TASK run on Hf-Ir-Sn compound HfIr6Sn (space group No. 38) finished: computed band gap Eg = 0.0 eV
LDA run on C2I4O2Pt2 (space group No. 15), -2.25% (001) biaxial strain finished: computed band gap Eg = 1.5 eV
HSE06+D3 run on beta-InSe (space group No. 194), +1% [0001] uniaxial strain finished: computed band gap Eg = 1.3 eV [lab value: unstrained InSe (P63/mmc): band gap = 1.28 eV]
HSE run on Pt4TaS6Se4 (space group No. 156) finished: computed band gap Eg = 0.0 eV
HISS run on AgCuAl4 (space group C2/m) finished: computed band gap Eg = 0.0 eV
BEEF-vdW run on Bi8Te3 (bismuth telluride) (space group No. 166), pressurized to 8 GPa finished: computed band gap Eg = 0.0 eV
PBEsol+SOC run on Co-V compound CoV (space group No. 221), +1% [110] uniaxial strain finished: computed band gap Eg = 0.0 eV
LDA run on Hf-Fe-Ir compound Hf2FeIr3 (space group No. 65), -0.75% [001] uniaxial strain finished: computed band gap Eg = 0.0 eV
HSE12 run on Zn3In2Se6 (zinc indium selenide) (space group No. 146), +2.25% [11-20] uniaxial strain finished: computed band gap Eg = 2.2 eV
r2SCAN0 run on AsInPbCl6 (space group P312), on the lattice of ScInPbCl6 finished: computed band gap Eg = 3.7 eV
PBEsol0 run on ZrHfSnSe6 (zirconium hafnium tin selenide) (space group No. 156) finished: computed band gap Eg = 1.7 eV
GGA-PBEsol run on SnGa2NiAg2La3 (space group No. 44) finished: computed band gap Eg = 0.0 eV
PBEsol+SOC run on PdF2-type NiF2 (space group Pa-3), spins up-up-down-down finished: computed band gap Eg = 1.0 eV [lab value: NiF2 (P42/mnm): band gap = 9.0 eV]
HSE run on La2Al2Pb3Ge (lanthanum aluminum lead germanide) (space group No. 156), -0.8% [11-20] uniaxial strain finished: computed band gap Eg = 0.0 eV
r2SCANh run on Ag3VO4 (silver vanadium oxide) (space group No. 44) finished: computed band gap Eg = 1.5 eV
HSE run on La5AuS8 (lanthanum gold sulfide) (space group No. 82) finished: computed band gap Eg = 1.6 eV
r²SCAN run on rock-salt YAs, at the lattice parameters of NpAs finished: computed band gap Eg = 0.0 eV
HSE12 run on AgBC4N4 (space group No. 215), +0.8% (001) biaxial strain finished: computed band gap Eg = 6.5 eV
HSE run on ordered Ag2Si0.5Ge0.5S3 (space group No. 8) finished: computed band gap Eg = 1.9 eV
GGA-PBEsol run on UCoGe (space group P63/mmc) finished: computed band gap Eg = 0.0 eV [lab value: UCoGe (Pnma): band gap = 0 eV (a metal, no gap)]
HISS run on Sr-Al-In compound Sr3Al2In4 (space group No. 12) finished: computed band gap Eg = 0.0 eV
N12-SX run on Ga2In4Te3Se3 (space group No. 156) finished: computed band gap Eg = 1.0 eV
HSE run on SnSiO3 (space group No. 160) finished: computed band gap Eg = 1.8 eV
SCAN0 run on Cs2BaSrTe2F2 (space group P4mm), at 3 GPa finished: computed band gap Eg = 2.6 eV
HSEsol run on fluorite-type Al2Au finished: computed band gap Eg = 0.0 eV [lab value: band gap = 0 eV (a metal, no gap)]
DD-r2SCANH run on CO2 phase III finished: computed band gap Eg = 12.0 eV
LAK run on ordered Ti2NiSi1.5Ge0.5 (space group No. 38) finished: computed band gap Eg = 0.0 eV
HSE run on Ag-Zn-Ga compound Ag6ZnGa (space group No. 187) finished: computed band gap Eg = 0.0 eV
HSE06+D3(BJ) run on HfSnS4 (hafnium tin sulfide) (space group No. 164) finished: computed band gap Eg = 1.9 eV
revM06 run on NdSH (space group No. 129) finished: computed band gap Eg = 1.8 eV
r²SCAN run on Mn-Co compound Mn7Co (space group No. 166) finished: computed band gap Eg = 0.0 eV
LDA run on MgZn2S3 (magnesium zinc sulfide) (space group No. 119) finished: computed band gap Eg = 2.2 eV